Simulation summary

As1 In3 P2 (space group P3m1, No. 156) was studied in PBE+D3(BJ), where its incompressibility equals 61 GPa.

Within PET-OMAD-S (machine-learned potential), rock-salt VN (space group Fm-3m) is found to have an incompressibility of 321 GPa. In the lab, VN (B1, Fm-3m) shows a bulk modulus of 268 GPa (film on MgO substrate).

Within PBE, As2 Ga1 In2 Sb1 (space group P-3m1, No. 164) is found to have an incompressibility of 57 GPa.

Cr1 N1 (space group I4/mmm, No. 139) was studied in r²SCAN, where its incompressibility equals 279 GPa. In experiments on Cr1 N1 (Pnma), the bulk modulus is 262 GPa (powder, 295 K, synchrotron XRD in a diamond-anvil cell).